Calculated properties

formula, space group, system, theory, remark, result, observed
TaCu3, Pm-3m, -, EAM (force field), -, lowest optical phonon frequency at Γ (imaginary shown as negative) 138.6 1/cm, -
In₂P₂S₂Te₃Se₃, "P1, triclinic", -, DD-RSH-CAM, -, calculated bandgap 1.96 eV, -
HfIrAg₂, "P4/mmm, tetragonal", -, DFT-LDA, -, density of electronic states g(E) within roughly 0.2 eV on either side of the Fermi level 0.775 states/eV per atom; ⟨v_F⟩ 3.510 10⁵ m/s, -
InAlPSb, "R3m, rhombohedral", -, r²SCAN, -, lowest optical phonon frequency at Γ (imaginary shown as negative) 33.36 1/cm, -
TaNb₂Ru, "F4̄3m, cubic", at the lattice parameters of TaV₂Ru, HSEsol, -, calculated bandgap 0.00 eV, -
Ga₂Al₂P₃Sb, "R3m, rhombohedral", -, GW (G₀W₀@HSE06), -, calculated minimum direct band gap 1.307 eV, -
Pb₂FeWO₆, "Fm3̄m, cubic", -, HSE12, -, magnetic moment per atom 0.40 μB/atom, -
Ba₃B₂Ti₃O₁₂, "P6̄2m, hexagonal", ε_biax = +1.6% in the (0001) plane, PET-OMat-S+D3(BJ) (machine-learned potential), -, average volume per atom 13.2 Å³/atom, unstrained Ba3B2Ti3O12 (P-62m): volume = 13.03 Å³/atom (diffraction)
ScRhCd₄, "F4̄3m, cubic", -, SCAN, doubtful: the gap is so narrow that the bands may be crossed or inverted, calculated bandgap 0.11 eV, -
NaTaOCl₄, "C2, monoclinic", -, MS-PBEl, -, calculated minimum direct band gap 3.050 eV, -
Sc₂HfInC, "P4/mmm, tetragonal", "ε_[110] = +1.5%, uniaxial", LDA+SOC, -, density of electronic states g(E) within roughly 0.2 eV on either side of the Fermi level 0.430 states/eV per atom, -
Ca₄SOF₄, "C2/m, monoclinic", -, r²SCAN, -, low-frequency dielectric constant 24.7, -
La₆Al₃ZnCd₂, "Cmmm, orthorhombic", -, r²SCAN, -, density of electronic states g(E) within roughly 0.4 eV on either side of the Fermi level 0.733 states/eV per atom; highest zone-center phonon frequency of the computed cell 230.4 1/cm; mixing energy relative to La₂AlCd and La₂AlZn in the P4/mmm structure 5.967 meV per atom, -
2H-WTe₂, -, ε_biax = +2.4% in the (0001) plane, mBJ, -, calculated minimum direct band gap 0.828 eV, -
Y2ZrN2, R-3m, -, r²SCAN+D3(BJ), -, average volume per atom 16.8 Å³/atom, -
Mg₅OTe₄, "I4̄m2, tetragonal", -, MACE-MPA-0 (machine-learned potential), -, bulk elastic modulus 39 GPa, -